Computed values

formula; symmetry; case; functional; remark; result; observed
ThBa3Se7; Imm2; geometry: r2SCAN-rVV10; DD-r2SCANH with spin-orbit coupling; -; theoretical energy gap 2.09 eV; -
cubic Na2S; -; -; RPBE; -; incompressibility 25 GPa; bulk modulus = 49.4 GPa (antifluorite)
monoclinic ZrO2; P2_1/c; -; r2SCAN; -; incompressibility 189 GPa; bulk modulus = 159 GPa (powder, 298 K, synchrotron X-ray diffraction under hydrostatic pressure)
spinel Cr2CdSe4; -; -; revPBE+D3; D3 may have made this false; ε_inf 12.2; electronic permittivity = 11.3 (spinel, 80 K)
Au3Y; Pmmn; -; PBE+D3; -; atomic volume 19.4 Å³ per atom; -
Sc5Ge3; P63/mcm; -; r2SCANh; -; ΔHf -0.93 eV per atom; -
monoclinic Sm2O3; -; -; HSEsol; 4f levels left out; theoretical minimum vertical gap between the valence and conduction bands 5.36 eV; Sm2O3 (B-form, C2/m): optical gap = 5.04 eV (film, 298 K, UV absorption edge)
Ba2YInSe5; Cmc21; on the r2SCAN+rVV10 structure; HSE06 with spin-orbit coupling; -; theoretical minimum vertical gap between the valence and conduction bands 1.92 eV; band gap = 2.31 eV (powder, diffuse reflectance)
LiF; Fm-3m; -; SCAN; -; atomic volume 7.9 Å³ per atom; volume = 8.17 Å³/atom (diffraction)
HgIn2S4; Fd-3m; -; HSE06+D3; -; theoretical minimum vertical gap between the valence and conduction bands 1.98 eV; smallest direct gap = 1.75 eV (optical reflection)
bismuthinite (Bi2S3); Pnma; -; vdW-DF3-opt2; -; "aggregate shear modulus 20.3 GPa; isotropic modulus of elasticity E 51.9 GPa; Poisson's ratio (polycrystalline average) 0.277; C11 50.0 GPa; C12 25.4 GPa; C13 21.7 GPa"; Young's modulus = 41.5 GPa
MgCr2O4; Cmcm; -; BEEF-vdW; in its own antiferromagnetic order; total magnetic moment per atom 0.00 μB per atom; -
B1 KF; -; geometry: r2SCAN; B3LYP; -; theoretical energy gap 8.48 eV; band gap = 11.0 eV (NaCl structure, approximate value)
zinc-blende CdTe; -; -; revTPSS; -; incompressibility 38 GPa; bulk modulus = 42.4 GPa (zincblende)
In6S7; P21/m; -; PBEsol; -; ΔHf -0.55 eV per atom; -
cubic ZrBaO3; -; -; r2SCANh; -; lattice parameter a 4.196 Å; a = 4.192 Å (cubic perovskite, powder, 300 K, X-ray diffraction)